Simulation summary

At the DFT (PBEsol) level, monoclinic Ga2In4P3As3 in Cm, no. 8 (-1.5% (001) biaxial strain, out-of-plane dimension fixed) shows a calculated energy gap of 0.3 eV.
At the DFT (PBEsol) level, C15 Pd2Ca in Fd-3m, no. 227 (at p = 4 GPa) shows a calculated energy gap of 0.0 eV.
At the HSE06@PBE level, monoclinic Ga4SiO8 in C2/m, no. 12 (at p = 1.5 GPa) shows a calculated energy gap of 4.6 eV.
At the DFT (PBE) level, monoclinic Sn2GeSiO8 in Pm, no. 6 (+1% biaxial strain parallel to (001)) shows a calculated energy gap of 1.1 eV.
At the HSE06@PBE level, a sheet of GeP (in-plane εxx = εyy = +1.2%) shows a calculated energy gap of 2.3 eV.
According to WC, rhombohedral HgPbTe2 in R-3m, no. 166 has a calculated energy gap of 0.0 eV.
According to r2SCAN meta-GGA, Sn2HfTiO6 in P4/mmm has a calculated energy gap of 1.4 eV.
According to PBE0, trigonal K3ClI2 in P-3m1, no. 164 has a calculated energy gap of 5.5 eV.
According to DFT (PBE), WMoN2 in P63/mmc has a calculated energy gap of 0.0 eV.
At the DFT (PBEsol) level, orthorhombic PbMoCSn in Pmm2, no. 25 shows a calculated energy gap of 0.0 eV.
At the HSE06@PBE level, smithsonite (ZnCO3) (-3% biaxial strain parallel to (10-10)) shows a calculated energy gap of 5.7 eV.
At the DFT (PBEsol) level, monoclinic Pt8GeSi7 in Pm, no. 6 (-2.25% (010) biaxial strain, out-of-plane dimension fixed) shows a calculated energy gap of 0.0 eV.
At the DFT (PBEsol) level, tetragonal Bi2Mn2Ba in I4/mmm, no. 139 (+3.6% biaxial strain parallel to (100)) (remark: doubtful: the gap is so narrow that the bands may be crossed or inverted) shows a calculated energy gap of 0.1 eV.
At the DFT (PBEsol) level, Ba2PbTiO6 in Pmm2 (-2.4% uniaxial strain along [100]) shows a calculated energy gap of 0.5 eV.
Measurements on unstrained InSb (zinc blende, F-43m) find a band gap of 0.17 eV (300 K, FTIR transmittance). At the HSE06 hybrid DFT level, zinc-blende InSb in F-43m, no. 216 (+2.4% axial strain in the [111] direction) shows a calculated energy gap of 0.0 eV.
According to PBE+D3(BJ), monoclinic ReMoTa2S8 in Cm, no. 8 has a calculated energy gap of 0.0 eV.